Simulation summary

Crystal  Space group  observed  Method  Remark  Maximum zone-center phonon frequency (no LO-TO splitting) [1/cm]
Hf3SiO8  I-42m, No. 121  -  DFT-r2SCAN  without LO-TO splitting  856
CsSc(SeO3)2  Pnma, No. 62  -  DFT-r2SCAN  without LO-TO splitting  886
Cs2NaCoF6 (cesium sodium cobalt fluoride)  C2/m, No. 12  -  r²SCAN+U  without LO-TO splitting  511
Na2Co(SeO4)2·2H2O  P-1, No. 2  -  r²SCAN+U  without LO-TO splitting  3408
Ba2As2O7 (barium pyroarsenate)  P-1, No. 2  -  DFT-r2SCAN  without LO-TO splitting  902
La-Pt compound LaPt  Cmcm, No. 63  -  DFT-r2SCAN  without LO-TO splitting  126
ZnSiTeO6  P-31c, No. 163  -  DFT-r2SCAN  without LO-TO splitting  824
ZrW2O8 (zirconium tungstate)  C2/m, No. 12  ZrW2O8 (P213): highest zone-centre phonon = 1030 cm⁻¹ (powder, 298 K, Raman)  r²SCAN+rVV10  without LO-TO splitting  1014
ordered K1.5Na0.5CrO4  P-3m1, No. 164  highest zone-centre phonon = 943.5 cm⁻¹ (powder, 297 K, infrared absorption)  DFT-r2SCAN  without LO-TO splitting  988
ordered Sc0.5Al0.5N  Pmc21, No. 26  -  DFT-r2SCAN  without LO-TO splitting  737
Ba-Ni-Sn compound BaNiSn3  I4mm, No. 107  -  DFT-r2SCAN  without LO-TO splitting  192
SrMg3TiN4 (strontium magnesium titanium nitride)  Cm, No. 8  -  DFT-r2SCAN  without LO-TO splitting  771
Zr3N4  R-3m  -  DFT-r2SCAN  without LO-TO splitting  683
Nb-In compound Nb3In  Pm-3n, No. 223  -  DFT-r2SCAN  has imaginary modes; without LO-TO splitting  198
Ba2GdNbO6  I4/m  -  DFT-r2SCAN  without LO-TO splitting  787
CuNiF4 (copper nickel fluoride)  P21/c, No. 14  -  r²SCAN+U  without LO-TO splitting  547
TaMo2O8 (tantalum molybdenum oxide)  Cm, No. 8  -  r²SCAN+U  without LO-TO splitting  1028
Sr2ZnSnO5 (strontium zinc tin oxide)  Cmc21, No. 36  -  DFT-r2SCAN  without LO-TO splitting  598
HfGeS  P4/nmm, No. 129  -  DFT-r2SCAN  without LO-TO splitting  307
Hg(NH2)Cl (ammoniated mercury)  Pmma, No. 51  -  r²SCAN+rVV10  without LO-TO splitting  3356
Ag2Ti4O9 (silver titanium oxide)  C2/m, No. 12  -  DFT-r2SCAN  without LO-TO splitting  953
RbLiSe  P4/nmm  -  r²SCAN+rVV10  without LO-TO splitting  362
orthorhombic lutetium molybdate  -  -  DFT-r2SCAN  without LO-TO splitting  996
PrTm3S6 (praseodymium thulium sulfide)  P21/m, No. 11  -  DFT-r2SCAN  without LO-TO splitting  348